| Formula | Symmetry | System | measured | Method | Remark | Result |
|---|---|---|---|---|---|---|
| SrZrO₃ | Imma, #74 | - | - | PBE0@PBE | - | theoretical Eg 6.2 eV |
| Hf2CO2 | I-4m2 | at 3 GPa | - | GGA-PBEsol | - | theoretical lowest direct band-gap energy E_dir 0.449 eV |
| HfV2IrO8 | C2/m | - | - | PET-OMat-S (machine-learned potential) | - | Voigt–Reuss–Hill shear modulus 95.63 GPa; polycrystalline Young's modulus (Hill) 251.6 GPa |
| NaSn3 | Pm-3m | +2.4% uniaxial strain along [001], other dimensions held | - | GGA-PBEsol | - | lowest zone-center optical phonon frequency (negative if imaginary) 21.56 cm^-1 |
| ScGaAl₂O₆ | R3, #146 | - | - | HSE06 | - | theoretical lowest direct band-gap energy E_dir 6.503 eV |
| TaNbP₂ | P-6m2, #187 | biaxially strained by +0.75% in the (0001) plane | - | revPBE | doubtful | density of states within about 0.2 eV of the Fermi energy 0.181 states/eV per atom |
| RuAl₂ | I4/mmm, #139 | - | - | GGA-PBE | - | volume per atom 14 A^3/atom |
| Ba₂SnTiO₆ | P4/mmm, #123 | biaxially strained by +1% in the (110) plane | - | GGA-PBE | - | strain energy Es 2.449 meV/atom; average in-plane normal stress (+ tensile, − compressive) 3.007 GPa |
| NaCu₃O₂ | R-3m, #166 | - | - | GGA-PBEsol | - | B0 75 GPa |
| NbNiSi | F-43m, #216 | at p = 1.5 GPa | - | WC | - | density of states within about 0.2 eV of the Fermi energy 0.883 states/eV per atom; average Fermi velocity 3.277 10⁵ m/s |
| SnBiSbTe₄ | - | ultrathin sheet | - | GGA-PBE | - | valence band maximum below the vacuum level 5.1 eV |
| In4GaSb5 | Imm2 | - | Ga0.2In0.8Sb (alloy, F-43m): band gap = 0.23 eV (polycrystal, 300 K, electrical and optical) | GGA-PBE | - | theoretical Eg 0.0 eV |
| V₂O₅ | I4/mmm, #139 | at the lattice parameters of Ta₂O₅ | - | GGA-PBE | - | density of states within about 0.2 eV of the Fermi energy 0.411 states/eV per atom |
| IrCo₃ | Pm-3m, #221 | at the lattice parameters of TaCo₃ | - | PW91 | - | total magnetic moment per atom 1.1 μB per atom |
| KMnAs | P4/nmm, #129 | - | a = 4.382 Å (powder, 14 K, neutron diffraction) | GGA-PBEsol | - | unit-cell parameter a 4.170 angstrom; cell parameter along the c axis 8.022 angstrom; mass density 4.023 g cm⁻³; average distance from each atom to its closest neighbor 2.756 angstrom |
| CoAuAg2 | Pmm2 | spins alternating (010) planes | - | GGA-PBEsol | - | volume per atom 15 A^3/atom |